According to r2SCAN meta-GGA, hexagonal CuAgLa [P$\bar{6}$m2, #187] has a density of electronic states g(E) within roughly 0.2 eV on either side of the Fermi level of 0.668 states/eV per atom and a Fermi velocity averaged over the Fermi surface of 5.094 10⁵ m/s.

According to r2SCAN+D3(BJ), orthorhombic Mo$_{3}$NbSe$_{8}$ [Pmm2, #25] has a V/N of 20.8 Å³ per atom.

At the PBE+D3(BJ) level, trigonal SnTiS$_{3}$Se [P3m1, #156] shows a lattice parameter along the a axis of 3.570 angstrom, a c-axis length of 11.47 angstrom, a ρ$_{calc}$ of 4.482 g cm⁻³ and an avg. NN distance r$_{NN}$ of 2.525 angstrom.

According to PBEsol0, orthorhombic FeMg$_{3}$Si$_{2}$O$_{8}$ [Pmc2$_{1}$, #26] has a computed band-gap energy of 4.29 eV.

According to GGA-PBE, rhombohedral InScY$_{2}$N$_{4}$ [R$\bar{3}$m, #166] (under biaxial strain of +3% in the (10$\bar{1}$0) plane, other dimensions fixed) (remark: doubtful) has an average electron effective mass of 0.41 m_0.

At the GGA-PBEsol level, tetragonal TaRhBa$_{3}$O$_{7}$ [I4mm, #107] shows a computed band-gap energy of 0.00 eV.

At the PBEsol+D3(BJ) level, trigonal Al$_{4}$Se$_{3}$S [P3m1, #156] ((0001) in-plane biaxial strain of +1.6%) shows a V/N of 23.5 Å³ per atom.

At the PBE0@PBE level, matlockite PbFCl shows a computed band-gap energy of 5.20 eV. Experiment gives it an optical gap of 4.59 eV (single crystal, transmission edge).

According to r2SCAN+D3(BJ), GaS [P63/mmc] (started as NiAs type) has a density of electronic states g(E) within roughly 0.2 eV on either side of the Fermi level of 0.266 states/eV per atom, a Fermi velocity averaged over the Fermi surface of 8.768 10⁵ m/s and an energy relative to the P63/mmc phase of 333.6 meV per atom.

According to GGA-PBEsol, tetragonal WSe$_{3}$ [P4/ncc, #130] has a V/N of 28.4 Å³ per atom.

According to r2SCAN meta-GGA, monoclinic Ti$_{4}$Si$_{3}$Ge [P2/m, #10] (under biaxial strain of +2% in the (100) plane, other dimensions fixed) has a density of electronic states g(E) within roughly 0.2 eV on either side of the Fermi level of 0.503 states/eV per atom, a strain energy per atom of 12.13 meV per atom and a direction-averaged in-plane stress σ$_{ip}$ (positive for tension) of 6.363 GPa.

At the GGA-PBEsol level, rhombohedral Co$_{4}$Mn$_{2}$GeSb [R$\bar{3}$m, #166] (under biaxial strain of -3% in the (0001) plane, other dimensions fixed) shows a net spin moment of 1.27 μB per atom.